Computed values

| Compound | Space group | Case | Method | Remark | V/N [Å³ per atom] | observed |
|---|---|---|---|---|---|---|
| Fe3Sn | P63/mmc | +0.5% biaxial strain in the (10-10) plane | HSE06 | doubtful: the cells may differ in a second way, such as a distortion that only some of them made, so their differences needn't come from the stated change | 14.8 | unstrained Fe3Sn (P63/mmc): volume = 13.98 Å³/atom (diffraction) |
| BaSrO2 | P4/mmm | - | LDA | - | 18.4 | - |
| LaSH | P-6m2 | - | PBEsol | - | 17.6 | - |
| Mg2Hg2S3Te | R3m | - | PBEsol | - | 26.5 | - |
| CsO2Cl | Cmcm | +1.5% biaxial strain in the (100) plane | HSE06 | - | 24.6 | - |
| Ge5Si2 | R3m | at 3 GPa | r2SCAN | - | 21.2 | - |
| SrRuTeO6 | P312 | - | HSE06 | - | 14.1 | - |
| Zn2Hg2SeTe3 | P3m1 | - | Stillinger-Weber (force field) | - | 29.6 | - |
| γ-Cu3Sn | Fm-3m | - | BEEF-vdW | - | 15.1 | Cu3Sn (Cmcm): volume = 14.29 Å³/atom (293 K, diffraction) |
| Pb2NbO4 | I4/mmm | - | MACE-MPA-0 (machine-learned potential) | - | 15.8 | - |
| NbPd6Cu | Amm2 | +1% biaxial strain in the (010) plane | PET-OMAD-S (machine-learned potential) | - | 14.6 | - |
| Co3Ru3Al5Ge | Cmm2 | - | PBEsol | - | 12.3 | - |
| Al7PAs6 | R3m | +1% biaxial strain in the (0001) plane | PET-MAD-S 1.6 (machine-learned potential) | - | 22.9 | - |
| Cd3Be5S4Se4 | P3m1 | - | r2SCAN | - | 19.7 | - |
| NbWTi4Si2C8 | Pm | - | r2SCAN | - | 12.5 | - |
| W2MoGe6 | C222 | - | r2SCAN | - | 15.1 | - |
| Fe3Zn | Fm-3m | - | vdW-DF-cx | - | 11.6 | - |
| Sn3Pb | I-42d | - | rVV10 | - | 30.9 | - |
| YZn2Ga2 | I4/mmm | - | r2SCAN | - | 17.9 | - |
| hexagonal nickel nitride | - | - | HISS | - | 9.5 | - |
| AlGaSSe2 | Imm2 | - | HSE06 | - | 27.6 | - |
| Mn3FePt4 | P4/mmm | - | r2SCAN | not the ground state | 14.7 | - |
| HfW4Si3C8 | P3m1 | - | MS-B86bl | - | 12.3 | - |
| Pt3In | I4/mmm | +1.6% uniaxial strain along [110] | PBEsol | - | 16.1 | unstrained Pt3In (Pm-3m): volume = 15.86 Å³/atom (diffraction) |
| Ge2Si2C | Imm2 | - | PBEsol | - | 16.8 | - |
| MgHg2Zn3Se6 | Cm | - | PET-OMAD-S (machine-learned potential) | - | 25.0 | - |
| NaCl-type indium monotelluride | - | -1.2% uniaxial strain along [111] | AM05 | - | 29.7 | unstrained InTe (Fm-3m): volume = 29.22 Å³/atom (diffraction) |
| Ga4Bi2SeS | I-4m2 | - | HSE06 | - | 22.9 | - |
| PbSi5 | Fmm2 | - | SevenNet-0 (machine-learned potential) | - | 25.5 | - |
| Sn3Si3C4Ge2 | Pmm2 | - | SevenNet-0 (machine-learned potential) | - | 16.6 | - |
| La9Ir2Sn3 | P-3m1 | - | PBEsol | - | 31.5 | - |
| Mg4RuAg3 | P4/mmm | - | r2SCAN | - | 17.1 | - |